Formula & Symmetry & Case & Functional & Remark & Result & experimental value \\
\hline
Ti2WPt & Fm-3m & - & HSE06 & doubtful & N(E) within ~0.2 eV of EF 0.178 states/eV per atom & - \\
WMo₂Ni & I4/mmm & - & PBEsol & without LO-TO splitting & highest optical phonon frequency at Γ 233 cm-1 & - \\
AgRhS2 & R-3m & - & M06-SX & - & calculated direct band gap 2.662 eV & - \\
NaNbS2 & P-6m2 & - & MACE-MPA-0+D3(BJ) (machine-learned potential) & - & V/N 17.7 Å³ per atom & NaNbS2 (P63/mmc): volume 17.81 Å³/atom (diffraction) \\
SrIn₂SnO₆ & R3̄ & - & MACE-MPA-0+D3(BJ) (machine-learned potential) & - & modulus of rigidity (Hill average) 45.76 GPa; isotropic Young's modulus in the Voigt–Reuss–Hill (VRH) scheme 117.5 GPa; second-order elastic constant C11 212.1 GPa; second-order elastic constant C12 84.43 GPa; second-order elastic constant C13 39.18 GPa; second-order elastic constant C33 117.1 GPa & - \\
Zr2PdN & R-3m & - & LDA & - & N(E) within ~0.2 eV of EF 0.702 states/eV per atom; mean Fermi velocity ⟨vF⟩ 3.141 10⁵ m/s & - \\
Zr3RuZn2 & P4/mmm & - & HSE06 & - & N(E) within ~0.2 eV of EF 0.205 states/eV per atom; modulus of rigidity (Hill average) 66.99 GPa; isotropic Young's modulus in the Voigt–Reuss–Hill (VRH) scheme 172.5 GPa; second-order elastic constant C11 233.8 GPa; second-order elastic constant C12 89.65 GPa; second-order elastic constant C13 101.7 GPa & - \\
PtZn₂Si & P6₃/mmc & on the lattice of PtZn2Al & r2SCAN+SOC & - & N(E) within ~0.2 eV of EF 0.193 states/eV per atom & - \\
NaHSe & C2 & - & PBEsol & without LO-TO splitting & highest optical phonon frequency at Γ 2281 cm-1 & - \\
ordered BeZn₀.₅Cd₀.₅Te₂ & Pc & - & TASK & doubtful & CBM effective mass 0.62 m0 & - \\
ScWO₄ & Cmmm & - & PBEsol & - & Debye temperature derived from elastic moduli 522.2 K & - \\
CaCu2Sn2 & C2/m & - & MACE-MPA-0 (machine-learned potential) & - & formation energy -0.32 eV per atom & - \\
TiZr₅C₃ & R3 & - & PBEsol & - & lowest zone-center optical phonon frequency (negative if imaginary) 168.0 cm-1; phonon-limited basal-plane resistivity at 300 K 36.52 uOhm cm; phonon contribution to the c-axis resistivity at 300 K 61.72 uOhm cm; electron-phonon coupling strength λ 0.248; electron mean free path (EMFP) at 300 K 6.088 nm & - \\
Ti₂NbAl₃ & Cmmm & - & r²SCAN & - & lattice constant a 3.984 Å; cell length b 11.96 Å; unit-cell edge length c 4.081 Å; ρ 4.604 g/cm^3; average nearest-neighbour interatomic distance 2.811 Å & - \\
LuRhAu2 & P4/mmm & - & HISS & - & V/N 17.5 Å³ per atom & - \\
Pt₅Pb₃ & Cmmm & - & r²SCAN & - & N(E) within ~0.2 eV of EF 0.491 states/eV per atom & - \\